Computed values

HSE06 hybrid DFT gives NaWB$_{3}$O$_{8}$ in P1 a calculated least direct gap of 4.72 eV.
HSE06 hybrid DFT predicts that BiGeAsO$_{6}$ in P312 has a calculated least direct gap of 4.31 eV, a density of 7.09 g/cm³ and an energy above competing phases of 15 meV/atom.
PBE0 gives ScSiO$_{2}$(PO$_{4}$) in P1 a calculated least direct gap of 7.85 eV and a density of 2.43 g/cm³.
HSE06 hybrid DFT gives ZnC$_{2}$PH$_{6}$Cl in P2$_{1}$/c a calculated least direct gap of 4.30 eV.
HSE06 hybrid DFT gives rhombohedral antimony triiodide a calculated least direct gap of 2.64 eV. In experiments on it, the band gap is 2.3 eV.
r2SCAN meta-GGA predicts that RbTaO$_{2}$(OH)$_{2}$ in Pmn2$_{1}$ has a calculated least direct gap of 4.23 eV.
r2SCAN meta-GGA gives BiWAsO$_{6}$ in Pc a calculated least direct gap of 2.79 eV.
HSE06 hybrid DFT gives K$_{2}$NaInSb$_{2}$ in Cmce a calculated least direct gap of 1.27 eV.
HSE06 hybrid DFT predicts that Na3SCl in P63mc has a calculated least direct gap of 3.48 eV.
HSE06 hybrid DFT predicts that TiO$_{2}$ (titania) in Fd$\bar{3}$m has a calculated least direct gap of 4.94 eV. Measurements on TiO2 (anatase, I41/amd) find a smallest direct gap of 3.5 eV.
HSE06 hybrid DFT predicts that Sr$_{4}$SnS$_{5}$ in I4 has a calculated least direct gap of 2.83 eV and a density of 3.85 g/cm³.
HSE06 hybrid DFT gives Li$_{3}$WO$_{3}$N in Pmn2$_{1}$ a calculated least direct gap of 5.93 eV and a calculated band gap with spin-orbit coupling of 5.69 eV.
HSE06 hybrid DFT gives CsCoTiO$_{4}$ in P2$_{1}$/m a calculated least direct gap of 3.77 eV.
HSE06 hybrid DFT gives LaCuGeTe$_{2}$Se in Cmcm a calculated least direct gap of 1.14 eV.
HSE06 hybrid DFT predicts that Na$_{2}$TiO$_{3}$ in C2/c has a calculated least direct gap of 5.13 eV, a density of 3.59 g/cm³ and an energy above competing phases of 32 meV/atom. As measured, Na2TiO3 (phase not stated) has a density of 3.19 g/cm³.
r2SCAN meta-GGA gives NiAs-type magnesium sulphide in P6$_{3}$/mmc a calculated least direct gap of 4.42 eV.
r2SCAN+rVV10 predicts that LaSe$_{2}$ (lanthanum diselenide) in P2$_{1}$/c has a calculated least direct gap of 0.92 eV.
r2SCAN meta-GGA gives GdHS$_{2}$ in P2$_{1}$/m a calculated least direct gap of 2.46 eV.
HSE06 hybrid DFT predicts that LaAgSeCl$_{2}$ in Cmcm has a calculated least direct gap of 3.41 eV.
HSE06 hybrid DFT predicts that Na$_{4}$H$_{3}$(OH) in R3m has a calculated least direct gap of 5.29 eV.
r2SCAN+rVV10 predicts that K2Na(BF4)3 in P21 has a calculated least direct gap of 8.70 eV.
HSE06 hybrid DFT predicts that Li$_{2}$TaVO$_{6}$ in R3 has a calculated least direct gap of 4.18 eV and a density of 5.70 g/cm³.
r2SCAN+rVV10 predicts that KLiHgS$_{2}$ in I$\bar{4}$m2 has a calculated least direct gap of 1.41 eV.
r2SCAN meta-GGA gives thenardite-type silver sulphate a calculated least direct gap of 1.95 eV.
HSE06 hybrid DFT predicts that NbTe4I in P-1 has a calculated least direct gap of 0.79 eV.
HSE06 hybrid DFT gives Na2VO2N in Pna21 a calculated least direct gap of 3.97 eV.
HSE06 hybrid DFT predicts that post-perovskite magnesium metagermanate has a calculated least direct gap of 4.75 eV. As measured, MgGeO3 (Pbca) has an optical gap of 5.68 eV (polycrystal, 295 K, diffuse reflectance).
HSE06 hybrid DFT predicts that SiAs in P63/mmc has a calculated least direct gap of 2.30 eV. In experiments on SiAs (C2/m), the band gap is 1.45 eV (powder, diffuse reflectance).
HSE06 hybrid DFT gives Tl$_{4}$Hg$_{3}$F$_{4}$ in Pmm2 a calculated least direct gap of 1.41 eV.
r2SCAN+rVV10 gives NbOF$_{3}$ (niobium oxytrifluoride) in Fmmm a calculated least direct gap of 3.74 eV.
HSE06 hybrid DFT predicts that AgScS2 in R-3m has a calculated least direct gap of 2.94 eV.
HSE06 hybrid DFT predicts that γ-cadmium(II) hydroxide has a calculated least direct gap of 3.55 eV.